Formula & Space group & Case & Theory & Remark & Result & experiment \\
\hline
AgCuAl2 & P-6m2 & +2% biaxial strain in the (10-10) plane & PBEsol & - & average volume per atom 15.1 Å³/atom & - \\
Mo$_3$VS$_8$ & No. 25 & - & PBEsol & - & DOS within ~0.4 eV of E$_F$ 0.240 states/eV per atom & - \\
CGeSi14 & P-42m & - & PET-MAD-S 1.6 (machine-learned potential) & without LO-TO splitting & highest phonon wavenumber at q = 0 (without LO–TO splitting) 617 1/cm & - \\
HfVSe$_4$ & No. 10 & +1.5% biaxial strain in the (100) plane, other dimensions held & PBE+D3(BJ) & - & ⟨d$_{NN}$⟩ 2.560 Å; minimum distance from Hf to its nearest neighbors 2.643 Å; d$_{max}$ from Hf to its first coordination shell 2.649 Å & - \\
ZnGeN$_2$ & No. 160 & -0.8% biaxial strain in the (0001) plane & PET-OMAD-S (machine-learned potential) & - & average volume per atom 11.4 Å³/atom & unstrained ZnGeN2 (Pna21): volume = 11.40 Å³/atom (diffraction) \\
IrO2 & P42/mnm & -1% uniaxial strain along [110] & PBEsol & - & lowest Γ-point phonon frequency excluding acoustic modes (imaginary reported as negative) 173.8 1/cm & - \\
LiAuPbAl & No. 216 & - & PET-OMat-S (machine-learned potential) & without LO-TO splitting & highest phonon wavenumber at q = 0 (without LO–TO splitting) 202 1/cm & - \\
SnCP$_2$H$_5$I$_3$ & No. 38 & - & LAK & - & calculated min. direct gap 1.607 eV & - \\
Pt$_2$PdRuGe$_2$Si$_2$ & No. 6 & - & PBE & - & DOS within ~0.2 eV of E$_F$ 0.295 states/eV per atom & - \\
GeC2O6 & C222 & - & PBEsol & doubtful & harmonic mean of the directional hole effective masses 2.175 mₑ & - \\
NiHg$_4$ & No. 229 & - & WC & doubtful & DOS within ~0.2 eV of E$_F$ 0.265 states/eV per atom & - \\
InGe2TaTe8 & Cm & +1.5% uniaxial strain along [010], other dimensions held & rev-vdW-DF2 & - & DOS within ~0.4 eV of E$_F$ 0.360 states/eV per atom; ΔE vs. the undeformed cell 1.130 meV/atom; stress along the uniaxial loading direction (positive for tension) 0.930 GPa & - \\